Simulation summary

## Fe4Co3Pt (P4/mmm)
EAM (force field) results
softest optical mode frequency at q = 0 (negative if unstable): 82.36 cm-1

## Pb4SSeTe2, sheet
r²SCAN results
computed band gap: 0.59 eV

## HfCl4 (P2/c)
vdW-DF-cx results
remark: doubtful
harmonic average of the effective mass of holes over crystal directions: 1.775 m_0

## Sr3SbCl3 (#221)
GW (G₀W₀@PBE) results
computed band gap: 2.88 eV

## PdNb2S3Se3 (#8), +0.8% uniaxial strain along [010]
vdW-DF2 results
computed band gap: 0.00 eV

## Ge3Si (P-4m2)
revPBE results
formation energy: 0.02 eV/atom

## Mn2CuCdSb2 (#160)
PBEsol results
D_calc: 7.106 g/cc
mean NN distance: 2.629 Å
a: 4.023 Å
lattice parameter c: 26.48 Å
mean distance between the copper site and the 8 closest atoms: 2.576 Å

## Ta6AuCu (Pm-3)
PBEsol results
average DOS within approximately ±0.2 eV of the Fermi level: 1.393 states/eV per atom

## Fe2CoPd (#123)
PW91 results
average DOS within approximately ±0.2 eV of the Fermi level: 0.639 states/eV per atom
average band velocity magnitude at E_F: 3.553 10⁵ m/s
spin polarization near E_F: -55.82 %
max. atomic spin moment m_s: 2.982 μB

## Ni2SiO4 (nickel orthosilicate) (#227), spins ferromagnetic
PBEsol results
a: 8.021 Å
D_calc: 5.391 g/cc
mean NN distance: 1.775 Å
lab value: Ni2SiO4 (spinel, Fd-3m): density 5.35 g/cm³; Ni2SiO4 (Fd-3m): a = 8.045 Å (293 K, diffraction)

## KNaTaNbO6 (#47)
PBE results
a: 4.001 Å
unit-cell parameter b: 5.659 Å
lattice parameter c: 5.662 Å
D_calc: 5.595 g/cc
mean NN distance: 2.165 Å

## SiO2 (silica) (#20), +1% uniaxial strain along [001]
LAK results
computed direct band gap: 6.014 eV
lab value: unstrained SiO2 (P42/mnm): optical gap 8.75 eV (single crystal, 290 K, optical absorption threshold)

## Hg2SSe (#115)
PBEsol results
remark: without LO-TO splitting
highest-frequency Γ mode without LO–TO splitting: 227 cm-1

## WHfSe2Te2 (P-6m2)
r2SCAN+D3(BJ) results
a: 3.541 Å
lattice parameter c: 13.71 Å
D_calc: 8.651 g/cc
mean NN distance: 2.708 Å
minimum distance from Se to its nearest neighbors: 2.588 Å
longest Se–X distance (X = first-shell neighbor): 2.588 Å

## Pb2SnTiO6 (#38)
PBE results
softest optical mode frequency at q = 0 (negative if unstable): 34.04 cm-1
mean clamped-ion dielectric constant: 6.260
isotropically averaged refractive index n(λ → ∞): 2.502

## Mo4Se7Te (#8), +2% uniaxial strain along [001]
GFN1-xTB (tight binding) results
electron effective mass: 0.83 m_0

## HfNbN2 (#5)
rSCAN results
computed band gap: 0.00 eV

## Dy4MnSe7 (Cm)
PBE results
a: 13.11 Å
unit-cell parameter b: 3.971 Å
lattice parameter c: 12.03 Å
conventional unit-cell parameter β: 105.4 °

## Al3PAs2 (#156)
HSE06 results
computed direct band gap: 2.990 eV

## tetragonal barium titanate
PBEsol results
remark: doubtful
lattice parameter c: 4.050 Å
lab value: a = 3.992, c = 4.036 Å (tetragonal, bulk)

## Al5P4As (I-4)
PBE results
remark: doubtful
electron effective mass: 0.32 m_0

## EuAg5In (Pnma)
PBE+U results
a: 9.176 Å
unit-cell parameter b: 5.796 Å
lattice parameter c: 11.49 Å
lab value: a = 9.12, b = 5.645, c = 11.437 Å (296 K, diffraction, on the paper's own axes)

## Hf2Ag (Cmmm)
PBEsol results
average DOS within approximately ±0.4 eV of the Fermi level: 1.161 states/eV per atom
ΔE vs. I4/mmm order: 217.6 meV/atom

## ScIrSb (#189)
PET-MAD-S 1.6 (machine-learned potential) results
formation energy: -0.82 eV/atom

## SrRuO3 (SRO) (#74), -1.5% biaxial strain in the (001) plane
PBEsol results
magnetic moment: 0.35 Bohr magnetons per atom
lab value: unstrained SrRuO3 (orthorhombic perovskite, Pnma): saturation moment per atom 0.28 μB

## BaMn2As2 (I4/mmm), +1% biaxial strain in the (001) plane
LDA results
max. atomic spin moment m_s: 2.924 μB
lab value: unstrained BaMn2As2 (ThCr2Si2 type, I4/mmm): ordered moment 3.9 μB (for Mn)

## Sc2InN3 (#71), at 2 GPa
PBE results
remark: without LO-TO splitting
highest-frequency Γ mode without LO–TO splitting: 539 cm-1

## Cu2NiV3O8 (#12)
r²SCAN results
max. atomic spin moment m_s: 1.610 μB

## AlN (aluminum nitride)
PBE results
formation energy: -1.41 eV/atom
lab value: formation enthalpy -76.5 kcal/mol (298 K)

## Pb2SnNb3O9 (#164)
SevenNet-0 (machine-learned potential) results
mean atomic volume: 13.9 Å³ per atom

## Ga2Al2N3As (Cm)
LDA results
mean atomic volume: 13.1 Å³ per atom

## PtNi4CuAl6 (#6), +1.5% uniaxial strain along [010], other dimensions held
PBE results
average DOS within approximately ±0.4 eV of the Fermi level: 0.334 states/eV per atom